Simulation summary

Ge2 Si1 (P3m1, no. 156) was studied in PET-OMat-S (machine-learned potential), where its volume equals 23 Å³/atom. C2 Hf1 Ta1 (R-3m, no. 166) was studied in PET-OMat-S (machine-learned potential), where its volume equals 12 Å³/atom. B1 zirconium mononitride was studied in r²SCAN, where its volume equals 12 Å³/atom. Experimentally, it has a volume of 11.99 Å³/atom (diffraction). PtSeTe (P3m1) (+1% uniaxial strain along [1-100]) was studied in PBE+D3(BJ), where its volume equals 22 Å³/atom.